First-principles data

Li2Tl2SSe3 (#5)
functional: MACE-MPA-0+D3(BJ) (machine-learned potential)
VRH shear modulus G: 13.34 GPa
aggregate Young's modulus Y (VRH): 35.38 GPa
maximum zone-centre vibrational frequency of the computational cell: 413.8 cm-1
Voigt-Reuss-Hill Poisson ratio ν_VRH: 0.326
isotropic aggregate VP: 3.035 km/s
transverse sound velocity vt of the polycrystalline aggregate: 1.541 km/s

MoRhCu intermetallic (#44)
functional: DFT (LDA)
formation enthalpy: -0.06 eV per atom

ZnMoN2 (zinc molybdenum nitride) (#194)
functional: TM
conduction-band effective mass: 0.52 m₀

Ti2HgI4 (titanium mercury iodide) (#12)
functional: DFT-HSE06
remark: doubtful
calculated VBM–CBM gap: 0.41 eV

LaBiO4 (lanthanum bismuth oxide) (#15)
functional: DFT-PBEsol
remark: doubtful
mean clamped-ion dielectric constant: 5.796
mean κ_lat (T = 300 K): 4.858 W m-1 K-1
κl,avg (300 K, no isotope scattering): 4.859 W m-1 K-1
n∞ (orientational average): 2.407

CsCl-type NiMn
functional: DFT-HSE06
density of states N(E) averaged over approximately EF ± 0.4 eV: 0.142 states/eV per atom
near-EF spin polarization: 98.22 %
largest local magnetic moment (spin contribution): 4.070 Bohr magnetons

CsCl-type TiRu, -1.5% axial strain in the [111] direction
functional: DFT-PBEsol
mean atomic volume: 14.1 A^3/atom
experiment: unstrained TiRu (Pm-3m): volume 14.42 Å³/atom (diffraction)

BeCd3Te4 (beryllium cadmium telluride) (#121)
functional: HISS+SOC
calculated Eg (direct): 2.016 eV

RbAlTe2 (I4/mcm)
functional: DFT-PBEsol
lowest zone-center optical phonon frequency (negative if imaginary): 53.92 cm-1
mean κ_lat (T = 300 K): 1.569 W m-1 K-1
lattice thermal conductivity perpendicular to the c axis at 300 K: 0.801 W m-1 K-1
c-axis lattice thermal conductivity at 300 K: 3.104 W m-1 K-1
κl,avg (300 K, no isotope scattering): 1.583 W m-1 K-1

SrYZn (P4/nmm)
functional: MACE-MPA-0 (machine-learned potential)
remark: without LO-TO splitting
ω_max(Γ): 129 cm-1

Al4Ga intermetallic (#87)
functional: DFT (LDA)
mean atomic volume: 16.0 A^3/atom

ScAlO3 (scandium aluminum oxide) (#148)
functional: DFT-r2SCAN
remark: doubtful
orientationally averaged effective hole mass (harmonic average): 2.022 m₀

BaYAgSTeSe (Cmc21)
functional: optB86b-vdW
calculated VBM–CBM gap: 0.98 eV

TaW2Ti intermetallic (#12)
functional: DFT-r2SCAN
electron-phonon interaction constant lambda: 0.631
electronic MFP λe (T = 300 K): 4.837 nm

Rh2PtGa intermetallic (#123)
functional: PET-OMat-S (machine-learned potential)
lowest zone-center optical phonon frequency (negative if imaginary): 94.22 cm-1

MgCdCuInSe4 (#8)
functional: DFT-r2SCAN
average distance from Mg to its 4 nearest neighbors: 2.566 Å
average distance from Cd to its 4 nearest neighbors: 2.640 Å

YIn3GaN5 (R3m)
functional: DFT-PBEsol
bulk modulus B0: 135 GPa

B19 NbPt
functional: DFT-HSE06
formation enthalpy: -0.75 eV per atom

AuAl (P-6m2)
functional: N12
density of states N(E) averaged over approximately EF ± 0.2 eV: 0.286 states/eV per atom
avg. Fermi velocity vF: 11.53 10⁵ m/s

ZnPbP2 (zinc lead phosphide) (#115), using the ZnSnP2 cell parameters
functional: LC-ωPBE
remark: doubtful
calculated Eg (direct): 4.856 eV

GeS2 (#122), external pressure of 4 GPa
functional: PET-OMat-S (machine-learned potential)
mean atomic volume: 21.4 A^3/atom
experiment: GeS2 (I-42d) at ambient pressure: volume 22.88 Å³/atom (diffraction)

N4S5 (#4)
functional: r2SCAN+D3(BJ)
average N-site bond length (first coordination sphere): 1.847 Å

MgZrRuAu intermetallic (#99)
functional: DFT-PBEsol
θD^el: 278.0 K

Mg6CdO7 (magnesium cadmium oxide) (#166)
functional: PET-MAD-S 1.6 (machine-learned potential)
lowest zone-center optical phonon frequency (negative if imaginary): 81.03 cm-1
mean κ_lat (T = 300 K): 12.19 W m-1 K-1
lattice thermal conductivity perpendicular to the c axis at 300 K: 16.34 W m-1 K-1
c-axis lattice thermal conductivity at 300 K: 3.893 W m-1 K-1
κl,avg (300 K, no isotope scattering): 12.93 W m-1 K-1

Pb2ZnO2BrCl (#8)
functional: rVV10+U
bulk modulus B0: 42 GPa

Sn3C2Ge (Cm)
functional: DFT-r2SCAN
mean atomic volume: 19.6 A^3/atom

BaRhAl4Si2 (barium rhodium aluminum silicide) (#123)
functional: PET-OMat-S (machine-learned potential)
formation enthalpy: -0.51 eV per atom

Ta2VCo2Ru intermetallic (#12)
functional: DFT-PBEsol
calculated VBM–CBM gap: 0.00 eV

Sr2Cu (Fm-3m)
functional: MACE-MPA-0 (machine-learned potential)
VRH shear modulus G: 8.04 GPa
aggregate Young's modulus Y (VRH): 21.28 GPa
elastic stiffness constant C11: 51.81 GPa
elastic stiffness constant C12: 4.34 GPa
elastic stiffness constant C44: 3.08 GPa
Voigt-Reuss-Hill Poisson ratio ν_VRH: 0.324

MoIr2Zn intermetallic (#65)
functional: DFT-r2SCAN
density of states N(E) averaged over approximately EF ± 0.4 eV: 0.493 states/eV per atom

CoAsO4 (#12)
functional: MGGAC
conduction-band effective mass: 1.17 m₀

Ba2BN2H (#166)
functional: DFT-PBEsol
θD^el: 187.9 K